Computed values

PBEsol run on tetragonal AlRh3Ca2Si4 in P-4m2, #115, neutral missing Ca atom, 30-site supercell finished: DOS near EF (about ±0.4 eV) = 0.511 states/eV per atom
r2SCAN run on orthorhombic SnCrCuSe4 in Imma, #74 finished: DOS near EF (about ±0.4 eV) = 0.176 states/eV per atom, spin polarisation of the electronic states near the Fermi level = 13.92 %, largest on-site spin moment = 3.128 Bohr magnetons
HSE06 run on orthorhombic InSc2Mg in Cmcm, #63, neutral missing Mg atom, 32-site supercell finished: DOS near EF (about ±0.4 eV) = 0.567 states/eV per atom
HSE06 run on cubic MnWVTi in F-43m, #216, Cr-on-Mn substitution, 1/8 substitution finished: DOS near EF (about ±0.4 eV) = 0.939 states/eV per atom
PBEsol run on Zr5Ge3N in P63/mcm, Hf substituting for Zr (8-fold site), 3.33% Hf finished: DOS near EF (about ±0.4 eV) = 0.448 states/eV per atom
LDA run on monoclinic TaHf3S2Se6 in P2/m, #10, neutral missing Hf atom (next to 4 S and 2 Se), 36-site supercell (remark: doubtful: the cell, or its vacuum, may be too small for this result) finished: DOS near EF (about ±0.4 eV) = 0.207 states/eV per atom
HSEsol run on tetragonal SnAg2Au9 in P4/mmm, #123, neutral antisite Ag on the Au sublattice (site 3 of 4), 24-site supercell finished: DOS near EF (about ±0.4 eV) = 0.276 states/eV per atom
PBEsol run on cubic AlCr3 in Pm-3n, #223 finished: DOS near EF (about ±0.4 eV) = 0.649 states/eV per atom
r2SCAN-L run on V5MnSi2 in P-4m2, neutral V vacancy (site 2 of 2), 32-atom cell (remark: doubtful: the average over energy may be far from the value at the Fermi level itself, and can even change the other way) finished: DOS near EF (about ±0.4 eV) = 0.820 states/eV per atom
HSE06 run on monoclinic MoAs2 in C2/m, #12, Se-on-Mo substitution, 1/12 substitution finished: DOS near EF (about ±0.4 eV) = 0.274 states/eV per atom
r2SCAN run on trigonal AlB3P2As2 in P3m1, #156, S-on-P substitution (site 1 of 2), 1/8 substitution finished: DOS near EF (about ±0.4 eV) = 0.140 states/eV per atom
PBEsol run on tetragonal GaMn4CuSe8 in I-4m2, #119, Ge-on-Mn substitution, 1/8 substitution finished: DOS near EF (about ±0.4 eV) = 0.599 states/eV per atom, spin polarisation of the electronic states near the Fermi level = 2.42 %, net μ_spin per cell = 24.16 Bohr magnetons, largest on-site spin moment = 3.467 Bohr magnetons
PBEsol run on YPt2Pd in P4/mmm, neutral Y vacancy, 32-atom cell finished: DOS near EF (about ±0.4 eV) = 0.808 states/eV per atom
r2SCAN run on Cr2AgSe4 in I41/amd, Cd substituting for Ag, 1 in 4 finished: DOS near EF (about ±0.4 eV) = 0.323 states/eV per atom, spin polarisation of the electronic states near the Fermi level = 43.91 %, net μ_spin per cell = 21.96 Bohr magnetons, largest on-site spin moment = 3.142 Bohr magnetons
HSE06 run on trigonal Ag3Pd2Pt in P-3m1, #164 finished: DOS near EF (about ±0.4 eV) = 0.440 states/eV per atom
HSE06 run on L12 GaFe3 in Pm-3m, #221 finished: DOS near EF (about ±0.4 eV) = 0.515 states/eV per atom, spin polarisation of the electronic states near the Fermi level = -46.97 %, largest on-site spin moment = 2.929 Bohr magnetons [observed: GaFe3 (Fm-3m): ordered moment 1.7 μB (for Fe)]